{"compound": "(331)-oriented Ge3Nb12Rh surface", "space_group": "Fm-3", "method": "r2SCAN", "surface energy [J/m2]": 2.32}
{"compound": "Gd2Si2O7", "space_group": "Fd-3m", "method": "r2SCAN", "lowest optical vibration at Γ [cm⁻¹]": 49}
{"compound": "BaMn4O12Sr3", "space_group": "P-6m2", "method": "r2SCAN+U", "lowest optical vibration at Γ [cm⁻¹]": 51}
{"compound": "Rh5Si3", "space_group": "Pbam", "method": "PBEsol", "formation energy [eV/atom]": -0.81}
{"compound": "(100)-oriented Br4Cl2LuSc surface", "space_group": "C2/m", "method": "r2SCAN+rVV10", "ionization energy [eV]": 7.60}
{"compound": "cubic Laves phase Co2Lu", "method": "PBEsol, at 300 K with vibrations", "volume at 300 K with vibrations by PBEsol [Å³ per atom]": 14.14, "experiment": "volume 15.06 Å³/atom (diffraction)"}
{"compound": "LuScPtB3C3Bi", "space_group": "R3", "method": "r2SCAN", "density [g/cm³]": 7.83, "energy above competing phases [meV/atom]": 125, "cohesive energy [eV/atom]": 6.26}
{"compound": "BaF6Te", "space_group": "P2_1/m", "method": "r2SCAN", "net magnetic moment [μB/atom]": 0.00}
{"compound": "CeMnO3", "space_group": "Pnma", "method": "r2SCAN", "volume [Å³/atom]": 12.1}
{"compound": "Al2Ga3Mn2Ni8Si", "space_group": "P4mm", "method": "r2SCAN", "volume [Å³/atom]": 11.7}
{"compound": "Bi2Pd", "space_group": "I4/mcm", "method": "r2SCAN+rVV10", "formation energy [eV/atom]": -0.16}
{"compound": "Al6Sb4Te3", "space_group": "Imm2", "method": "r2SCAN+rVV10", "shear modulus [GPa]": 21, "Young's modulus [GPa]": 52}
{"compound": "GeSiBr", "space_group": "P-3m1", "system": "temperature: 300, bands: hse06, carriers: electrons, doping: 19", "method": "AMSET (r2SCAN's bands fitted to HSE06's, with spin-orbit coupling)", "Seebeck coefficient with 10¹⁹ electrons per cm³ at 300 K by AMSET [μV/K]": -265}
{"compound": "B2C2Hf2Zr", "space_group": "R-3m", "system": "spin-orbit: if heavy", "method": "the Boltzmann equation for a metal (r2SCAN, scaled by Ziman's formula, with PBEsol's spin-orbit correction)", "phonon-limited resistivity at 77 K by Ziman's formula in r2SCAN, with any correction for spin-orbit coupling [μΩ cm]": 0.97}
{"compound": "Be4Co", "space_group": "I4/m", "system": "spin-orbit: if heavy", "method": "isotropic Eliashberg theory in r2SCAN", "superconducting temperature by isotropic Eliashberg theory in r2SCAN, with any correction for spin-orbit coupling [K]": 1.5}
{"compound": "Cu3In6SiTe13Tl", "space_group": "P1", "method": "an optimally tuned hybrid with spin-orbit coupling", "calculated band gap [eV]": 1.28}
{"compound": "(110)-oriented Hf4N2O5 surface", "space_group": "I4cm", "method": "r2SCAN", "surface energy [J/m2]": 1.70}
{"compound": "La2O11Ti4", "space_group": "P6_3", "method": "r2SCAN", "calculated band gap [eV]": 3.18}
{"compound": "AsGaSeSi", "space_group": "P6_3mc", "method": "r2SCAN+rVV10", "bulk modulus [GPa]": 35}
{"compound": "(100)-oriented CaCo2O4 surface", "space_group": "Pnma", "system": "no spin", "method": "r2SCAN+rVV10", "ionization energy [eV]": 1.84}
{"compound": "L12 MnNi3", "space_group": "Pm-3m", "method": "r2SCAN", "volume [Å³/atom]": 11.2, "experiment": "volume 11.60 Å³/atom (diffraction)"}
{"compound": "GaNbO4 (gallium niobate)", "space_group": "C2/m", "method": "r2SCAN", "bulk modulus [GPa]": 188}
{"compound": "Nb2N (diniobium nitride)", "space_group": "P-3m1", "system": "spin-orbit: if heavy", "method": "r2SCAN", "phonon-limited resistivity at 300 K along the best direction in r2SCAN, with any correction for spin-orbit coupling [μΩ cm]": 14.88, "ratio of the highest to the lowest resistivity by direction in r2SCAN, with any correction for spin-orbit coupling": 1.29, "phonon-limited resistivity at 77 K by Ziman's formula in r2SCAN, with any correction for spin-orbit coupling [μΩ cm]": 1.89, "rise of the phonon-limited resistivity with temperature at 300 K in r2SCAN, with any correction for spin-orbit coupling [% per K]": 0.410, "Drude lifetime of the electrons at 300 K in r2SCAN, with any correction for spin-orbit coupling [fs]": 8.0, "plasma energy in r2SCAN, with any correction for spin-orbit coupling [eV]": 5.90}
{"compound": "(10-10)-oriented wurtzite indium phosphide surface", "method": "r2SCAN+rVV10", "surface energy [J/m2]": 0.75, "experiment": "InP (F-43m): surface energy 0.86 J/m² (single crystal, (110) face, indentation bend fracture)"}
{"compound": "Mg2Rh3Si", "space_group": "R-3m", "method": "r2SCAN", "formation energy [eV/atom]": -0.60}
{"compound": "GaN3Sc2", "space_group": "Cmc2_1", "method": "r2SCAN", "shear modulus [GPa]": 66, "Young's modulus [GPa]": 174}
{"compound": "KLaPb4Se6", "space_group": "I4_1/amd", "method": "HSE06", "calculated least direct gap [eV]": 1.50}
{"compound": "B3Ru2", "space_group": "P6_3/mmc", "method": "r2SCAN", "density [g/cm³]": 8.25, "energy above competing phases [meV/atom]": 104, "cohesive energy [eV/atom]": 6.49, "states at Fermi level [per eV per atom]": 0.31, "experiment": "density 8.32 g/cm³ (hexagonal, theoretical density from lattice)"}
{"compound": "CaPdO2", "space_group": "C2/m", "method": "a fit to the RPA's screening (on r2SCAN's bands)", "inverse range of the screening [Å⁻¹]": 1.44}
{"compound": "O4ReTi", "space_group": "P2/c", "method": "r2SCAN+rVV10", "volume [Å³/atom]": 10.4}
{"compound": "calcite-type chromium borate", "system": "temperature: 300", "method": "r2SCAN+U", "remark": "without scattering by spins", "lattice thermal conductivity in its best direction at 300 K by the Boltzmann equation in r2SCAN+U [W/(m K)]": 50.98, "mean lattice thermal conductivity with one isotope of each element at 300 K by the Boltzmann equation in r2SCAN+U [W/(m K)]": 50.56, "lattice thermal conductivity along a at 300 K by the Boltzmann equation in r2SCAN+U [W/(m K)]": 50.98, "lattice thermal conductivity along b at 300 K by the Boltzmann equation in r2SCAN+U [W/(m K)]": 50.98, "lattice thermal conductivity along c at 300 K by the Boltzmann equation in r2SCAN+U [W/(m K)]": 46.42}
{"compound": "AgP2S6Y", "space_group": "P-31c", "method": "HSE06+D3", "calculated band gap [eV]": 3.13}